Ga5PAs4 (I-4m2) (-0.8% biaxial strain in the (001) plane) was studied in r²SCAN, where its E(ε) − E(0) equals 1.170 meV atom⁻¹ and its average in-plane stress (tensile positive) equals -1.066 GPa.
Within r2SCAN+D3(BJ)-ATM, orthorhombic BeCd₃Se₂Te₂ (Fmm2) is found to have a directional harmonic mean hole mass ⟨1/m_h*⟩⁻¹ of 0.293 m_e, a max. Γ phonon freq. (computed cell) of 430.9 cm^-1 and an E_mix (ref. Be₂SeTe and Cd₂SeTe, both P4̄m2) of 16.21 meV atom⁻¹.
CdAt2 (R-3m) (at 2 GPa) was studied in PET-MAD-S 1.6+D3(BJ) (machine-learned potential), where its atomic volume equals 34.7 A^3/atom.
When AgAlS2 (I-42d) is measured, the band gap is 3.13 eV (single crystal, room-temperature gap). trigonal silver thioaluminate (P3m1) was studied in B1WC, where its calculated smallest direct gap equals 2.897 eV.
Nb3Ru (Pm-3n) was studied in PBEsol, where its bulk modulus K equals 226 GPa.
orthorhombic InGa₃PAs₃ (Pmm2) was studied in r²SCAN, where its atomic volume equals 23.4 A^3/atom.
orthorhombic WRh₂ (Immm) was studied in r²SCAN, where its mean density of states in a window of roughly ±0.2 eV centred on E_F equals 0.909 states/eV per atom, its average Fermi velocity equals 4.211 10⁵ m/s, its isotropically averaged Drude plasma energy equals 6.454 eV and its (ρλ)_avg over directions equals 6.785 10⁻¹⁶ Ω m².
Within PET-OMat-S+D3(BJ) (machine-learned potential), 1T-HfSe2 (P-3m1) is found to have an atomic volume of 24.3 A^3/atom.
Ti2Ru3IrAl2 (P4/mmm) was studied in PBEsol, where its bulk modulus K equals 235 GPa.
orthorhombic InGaTe₃ (Cmc2₁) (uniaxial strain ε = +1.5% along [100]) was studied in Hartree-Fock, where its calculated energy gap equals 6.00 eV.
Within r²SCAN, tetragonal CuHg₂GaSe₄ (I4̄2m) is found to have a cell length a of 5.826 angstrom, a unit-cell edge length c of 12.00 angstrom, a mass per unit volume of 6.934 g cm⁻³ and an average nearest-neighbor distance ⟨d_NN⟩ of 2.491 angstrom.
rhombohedral Mg₂Pb₃S₅ (R3̄m) was studied in optB86b-vdW, where its E_form equals -1.01 eV/atom.
Within r²SCAN, WMoSi2C4 (P3m1) is found to have an atomic volume of 11.5 A^3/atom.
Within HSE06, monoclinic Sr₂Cu₂HfSe₅ (C2/m) is found to have an atomic volume of 23.7 A^3/atom.
Within PBEsol, triclinic Mg₄Cd₂TeSe₅ (P1) is found to have an atomic volume of 27.8 A^3/atom.
Within HSE12, Al3P2As (P3m1) is found to have a calculated smallest direct gap of 3.557 eV.
Within BEEF-vdW, trigonal SrPtSO₆ (P312) is found to have a Debye temperature from elastic wave velocities of 417.5 K.
Within PBEsol, tetragonal CaLaS₂ (P4/mmm) (remark: without LO-TO splitting) is found to have an ω_max(Γ) of 278 cm^-1.
Within rVV10, trigonal ordered PtS₀.₇₅Se₁.₂₅ (P3m1) ((0001) biaxial strain, ε = +1%) is found to have a lowest zone-centre optic mode frequency (negative when imaginary) of 25.61 cm^-1.
Experiment gives unstrained TiTe2 (P-3m1) a band gap of 0 eV (metallic, no gap). CdI2-type titanium(IV) telluride (uniaxial strain ε = +0.5% along [11̄00]) was studied in PBEsol+DMFT, where its calculated energy gap equals 0.00 eV.
Within EAM (force field), hexagonal Zr₃NiCu₂Al₃ (P6̄2m) (remark: without LO-TO splitting) is found to have an ω_max(Γ) of 348 cm^-1.
Within SevenNet-0+D3(BJ) (machine-learned potential), tetragonal SrLa₂Te₂F₄ (I4/mmm) is found to have an arithmetic mean of the Voigt and Reuss shear moduli of 27.49 GPa, a Young's modulus E in the Hill approximation of 71.68 GPa, a C11 of 108.9 GPa, a C12 of 50.86 GPa, a C13 of 41.88 GPa and a C33 of 74.06 GPa.
monoclinic Zr₃S₃SeTe₂ (Cm) ((001) biaxial strain, ε = -1.5%) was studied in r2SCAN+D3(BJ), where its E(ε) − E(0) equals 5.638 meV atom⁻¹ and its average in-plane stress (tensile positive) equals -2.325 GPa.
rhombohedral CdGaAsS (R3m) was studied in PBEsol, where its lowest zone-centre optic mode frequency (negative when imaginary) equals 49.72 cm^-1, its average κ_L at 300 K equals 13.30 W/m·K, its phonon thermal conductivity perpendicular to the c-axis at 300 K equals 14.03 W/m·K and its mean κ_lat of the monoisotopic crystal at T = 300 K equals 13.70 W/m·K.